Computed values

We ran Stillinger-Weber (force field) on trigonal Zn3Hg3Te5Se (P31m) and found that its V/N is 30 Å^3/atom. In experiments on HfSi (Pnma), the volume is 16.97 Å³/atom (diffraction). When FeB-type HfSi (Pnma) is calculated with PET-MAD-S 1.6 (machine-learned potential), the V/N is 17 Å^3/atom. We ran r²SCAN on Rb2TeBr5Cl (I4mm) and found that its V/N is 35 Å^3/atom. We ran MACE-MPA-0 (machine-learned potential) on trigonal HgCdSe2 (P3m1) and found that its V/N is 31 Å^3/atom. Experiment gives TaLiO3 (R3c) a volume of 10.56 Å³/atom (diffraction). We ran SevenNet-l3i5 (machine-learned potential) on ferroelectric TaLiO3 and found that its V/N is 11 Å^3/atom. When HfMoN2O2 (C2/m) is calculated with r²SCAN, the V/N is 14 Å^3/atom. When GaNb3 (Pm-3n) is measured, the volume is 17.21 Å³/atom (diffraction). When A15 GaNb3 is calculated with SevenNet-0 (machine-learned potential), the V/N is 18 Å^3/atom. In experiments on InCu2Lu (Fm-3m), the volume is 17.24 Å³/atom (diffraction). When L21 InCu2Lu is calculated with PET-OMat-S (machine-learned potential), the V/N is 17 Å^3/atom.